{"formula": "ordered PbS₀.₇₅Se₀.₂₅", "sg": "Pmmm", "case": "selenium-site iodine (ISe), 1 of 4 replaced", "xc": "r2SCAN meta-GGA", "calculated largest gap near EF [eV]": 0.547, "calculated electronic gap between occupied and empty levels [eV]": 0.000}
{"formula": "CdGaInO₄", "sg": "Imma", "case": "neutral vacant oxygen site (VO) (next to 1 Cd, 1 Ga and 2 In), cell size N_atoms = 28", "xc": "DFT (PBE)", "calculated largest gap near EF [eV]": 0.400, "calculated electronic gap between occupied and empty levels [eV]": 0.400}
{"formula": "wurtzite AlN", "sg": "P6₃mc", "case": "aluminum-site lead (PbAl), +1% equibiaxial strain parallel to (0001), Pb doping level 4.17%", "measured": "undoped AlN (hexagonal, P63mc): band gap = 6.0 eV", "xc": "revPBE+D3(BJ)", "calculated largest gap near EF [eV]": 2.270, "calculated electronic gap between occupied and empty levels [eV]": 0.146}
{"formula": "AsCd₂PSr", "sg": "P4mm", "case": "cadmium-site gold (AuCd), 1 of 12 replaced", "xc": "DFT (PBEsol)", "calculated largest gap near EF [eV]": 0.817, "calculated electronic gap between occupied and empty levels [eV]": 0.000}
{"formula": "AsCa₃Cl₃", "sg": "Pm3̄m", "case": "neutral vacant chlorine site (VCl), cell size N_atoms = 28", "xc": "AM05", "calculated largest gap near EF [eV]": 1.159, "calculated electronic gap between occupied and empty levels [eV]": 0.446}
{"formula": "BiTe₃Y", "sg": "R3m", "case": "tellurium-site iodine (ITe) (next to 3 Bi and 3 Y), +0.8% equibiaxial strain parallel to (0001), I doping level 8.33%", "xc": "optB88-vdW", "calculated largest gap near EF [eV]": 0.741, "calculated electronic gap between occupied and empty levels [eV]": 0.000}
{"formula": "ordered Hf₀.₅Zr₀.₅O₂", "sg": "P4̄m2", "case": "neutral oxygen interstitial (Oᵢ), cell size N_atoms = 48", "xc": "BLYP", "calculated largest gap near EF [eV]": 4.367, "calculated electronic gap between occupied and empty levels [eV]": 4.367}
{"formula": "ordered Ga₀.₇₅Al₀.₂₅As", "sg": "Amm2", "measured": "Ga0.75Al0.25As (alloy, F-43m): band gap = 1.81 eV (film, 300 K, direct, reflectivity)", "xc": "revPBE+D3(BJ)", "calculated largest gap near EF [eV]": 0.472, "calculated electronic gap between occupied and empty levels [eV]": 0.472}
{"formula": "Ge3Si3N8", "sg": "R3", "xc": "PBE+D3", "calculated largest gap near EF [eV]": 3.289, "calculated electronic gap between occupied and empty levels [eV]": 3.289}
{"formula": "ordered PbZr₀.₅Ti₀.₅O₃", "sg": "P4mm", "xc": "DFT-LDA", "calculated largest gap near EF [eV]": 1.769, "calculated electronic gap between occupied and empty levels [eV]": 1.769}
{"formula": "MgO₈P₂Si", "sg": "Amm2", "case": "neutral vacant phosphorus site (VP) (site 2 of 2), cell size N_atoms = 24", "xc": "r2SCAN meta-GGA", "calculated largest gap near EF [eV]": 3.082, "calculated electronic gap between occupied and empty levels [eV]": 0.619}
{"formula": "AlBN₂", "sg": "P3m1", "case": "with -1% equibiaxial strain applied parallel to (0001)", "xc": "mBJ", "calculated largest gap near EF [eV]": 5.666, "calculated electronic gap between occupied and empty levels [eV]": 5.666}
{"formula": "LuNaS₂", "sg": "R3̄m", "case": "sulfur-site nitrogen (NS), 1 of 14 replaced", "xc": "r2SCAN meta-GGA", "calculated largest gap near EF [eV]": 2.795, "calculated electronic gap between occupied and empty levels [eV]": 0.000}
{"formula": "ordered InSe₀.₇₅S₀.₂₅", "sg": "P3m1", "case": "indium-site aluminum (AlIn) (site 4 of 4), 1 of 16 replaced", "xc": "optB88-vdW", "calculated largest gap near EF [eV]": 0.403, "calculated electronic gap between occupied and empty levels [eV]": 0.403}
{"formula": "MgCdSn2O6", "sg": "R3", "case": "N substituting for O (4-fold site), 8.33% N", "xc": "DFT-LDA", "calculated largest gap near EF [eV]": 0.800, "calculated electronic gap between occupied and empty levels [eV]": 0.157}
{"formula": "ordered CdS₀.₅Se₀.₅", "sg": "P3m1", "case": "cadmium-site silver (AgCd) (site 2 of 6), 5.56% Ag doping", "xc": "HSE06 hybrid DFT", "calculated largest gap near EF [eV]": 1.321, "calculated electronic gap between occupied and empty levels [eV]": 0.000}
{"formula": "AlAs₄In₅P₂", "sg": "Pm", "xc": "LAK", "calculated largest gap near EF [eV]": 1.098, "calculated electronic gap between occupied and empty levels [eV]": 1.098}
{"formula": "defect chalcopyrite CdGa2Se4", "sg": "I-4", "case": "under -0.5% of biaxial strain in the (001) plane", "measured": "unstrained CdGa2Se4 (I-4): band gap = 2.43 eV (single crystal, photoelectric measurements)", "xc": "rev-vdW-DF2", "calculated largest gap near EF [eV]": 1.191, "calculated electronic gap between occupied and empty levels [eV]": 1.191}
{"formula": "ordered CdGe₀.₅Si₀.₅O₃", "sg": "R3", "case": "silicon-site bismuth (BiSi), 1 of 4 replaced", "xc": "HSE06 hybrid DFT", "calculated largest gap near EF [eV]": 1.266, "calculated electronic gap between occupied and empty levels [eV]": 0.634, "net spin magnetic moment per cell [μB]": 0.993, "maximum spin magnetic moment on a single atom [μB]": 0.185}
{"formula": "InGaN2", "sg": "P3m1", "case": "Hg substituting for In, 1 in 9", "measured": "In0.5Ga0.5N (alloy, wurtzite, P63mc): band gap = 1.75 eV (film, 295 K, optical absorption)", "xc": "r2SCAN meta-GGA", "calculated largest gap near EF [eV]": 0.272, "calculated electronic gap between occupied and empty levels [eV]": 0.000}
{"formula": "wolframite-type MnMoO₄", "xc": "HSE03", "remark": "not the ground state", "calculated largest gap near EF [eV]": 1.074, "calculated electronic gap between occupied and empty levels [eV]": 1.074, "maximum spin magnetic moment on a single atom [μB]": 4.423}
{"formula": "hexagonal GeO₂", "case": "oxygen-site fluorine (FO), 5.56% F doping", "measured": "undoped GeO2 (hexagonal, quartz type, P3121): band gap = 6.6 eV", "xc": "DFT (PBE)", "calculated largest gap near EF [eV]": 2.974, "calculated electronic gap between occupied and empty levels [eV]": 0.000}
{"formula": "akimotoite (MgO₃Si)", "measured": "MgO3Si (enstatite, Pbca): band gap = 8.8 eV (300 K, normal-incidence specular reflectance)", "xc": "r2SCAN0+D4", "calculated largest gap near EF [eV]": 9.785, "calculated electronic gap between occupied and empty levels [eV]": 9.785}
{"formula": "SnSiO4", "sg": "C2221", "case": "P substituting for O (site 1 of 2), 1 in 16", "xc": "HSE06@PBE", "calculated largest gap near EF [eV]": 2.504, "calculated electronic gap between occupied and empty levels [eV]": 2.504, "net spin magnetic moment per cell [μB]": 1, "maximum spin magnetic moment on a single atom [μB]": 0.324}
{"formula": "O₂Th", "sg": "I4/mmm", "case": "oxygen-site fluorine (FO), -2% biaxial strain in the (001) plane, 1/16 doping", "measured": "undoped O2Th (fluorite (cubic), Fm-3m): band gap = 5.4 eV (single crystal, spectroscopic ellipsometry)", "xc": "HSE06+D3(BJ)", "calculated largest gap near EF [eV]": 5.503, "calculated electronic gap between occupied and empty levels [eV]": 0.000, "net spin magnetic moment per cell [μB]": 1, "maximum spin magnetic moment on a single atom [μB]": 0.030}
{"formula": "ordered Sn₀.₅Ge₀.₅S₂", "sg": "P3m1", "case": "tin-site antimony (SbSn), 1 of 4 replaced", "xc": "r2SCAN+rVV10", "calculated largest gap near EF [eV]": 0.216, "calculated electronic gap between occupied and empty levels [eV]": 0.000}
{"formula": "ordered Mg₀.₅Zn₀.₅O", "sg": "R3̄m", "case": "neutral antisite magnesium on the zinc sublattice (MgZn), cell size N_atoms = 28", "measured": "Mg0.5Zn0.5O (alloy): band gap = 4.5 eV (film, metastable solid solution)", "xc": "PW91", "calculated largest gap near EF [eV]": 2.843, "calculated electronic gap between occupied and empty levels [eV]": 2.843}
{"formula": "cubic Li₂S", "case": "neutral vacant sulfur site (VS), cell size N_atoms = 48", "xc": "HSE06@PBE", "calculated largest gap near EF [eV]": 2.386, "calculated electronic gap between occupied and empty levels [eV]": 1.828}
{"formula": "MgCd2ZnS4", "sg": "P3m1", "xc": "DFT-LDA", "calculated largest gap near EF [eV]": 1.386, "calculated electronic gap between occupied and empty levels [eV]": 1.386}
{"formula": "LuScO3", "sg": "P3m1", "case": "Al substituting for Sc, 1 in 6", "xc": "DFT-LDA", "calculated largest gap near EF [eV]": 3.740, "calculated electronic gap between occupied and empty levels [eV]": 3.740}
{"formula": "GeHfO₄", "sg": "Cmmm", "xc": "DFT-LDA", "calculated largest gap near EF [eV]": 1.318, "calculated electronic gap between occupied and empty levels [eV]": 1.318}
{"formula": "In₂N₅Sc₂Y", "sg": "Imm2", "xc": "HSE06 hybrid DFT", "calculated largest gap near EF [eV]": 2.039, "calculated electronic gap between occupied and empty levels [eV]": 2.039}